Computed values

## TlCuHfTe3 (P21/m), temperature: 300
r2SCAN+rVV10 results
lattice thermal conductivity in its best direction at 300 K by the Boltzmann equation in r2SCAN: 0.86 W/(m K)
mean lattice thermal conductivity with one isotope of each element at 300 K by the Boltzmann equation in r2SCAN: 0.53 W/(m K)
share of the heat-carrying phonons' scattering that is by four-phonon collisions at 300 K by the Boltzmann equation in r2SCAN: 28.1 %
free path beyond which half of the heat is carried at 300 K by the Boltzmann equation in r2SCAN: 4.9 nm
lattice thermal conductivity along a at 300 K by the Boltzmann equation in r2SCAN: 0.27 W/(m K)
lattice thermal conductivity along b at 300 K by the Boltzmann equation in r2SCAN: 0.86 W/(m K)

## HgGa2S2 (P-6m2)
HSE06 results
calculated least direct gap: 1.81 eV

## PrPa2Ni3 (Cmcm)
r2SCAN results
shear modulus: 20 GPa
Young's modulus: 56 GPa

## stannite CuZn2GaSe4 (I-42m)
r2SCAN+rVV10 results
volume: 22.0 Å³ per atom

## Ni17O24 (P2/m)
r2SCAN+U results
formation energy: -0.99 eV per atom

## NaGeNbO5 (P21/c)
r2SCAN+rVV10 results
volume: 12.7 Å³ per atom
measured: volume 12.87 Å³/atom (diffraction)

## Na2Si2O5 (P21)
r2SCAN results
electronic permittivity: 2.24
lowest optical vibration: 50 cm⁻¹
highest vibration at Γ, with the longitudinal shift: 1181 cm⁻¹
polar coupling factor 1/ε∞ − 1/ε0: 0.242

## W2O3(PO4)2 (R-3m)
r2SCAN+U results
shear modulus: 68 GPa
Young's modulus: 163 GPa

## SrZnO2 (Pnma)
r2SCAN+rVV10 results
density: 5.65 g/cm³
energy above competing phases: -14 meV/atom
cohesive energy: 4.69 eV/atom

## Ba2CrO4 (Pnma)
r2SCAN+U results
density: 5.47 g/cm³
energy above competing phases: -24 meV/atom

## KTlF2 (P4/nmm)
HSE06 with spin-orbit coupling where it matters, at 300 K results
density-of-states mass of the holes in HSE06: 3.94 mₑ

## Ga2Ti2O7 (I4/m), (110) facet
r2SCAN results
ionization energy: 6.99 eV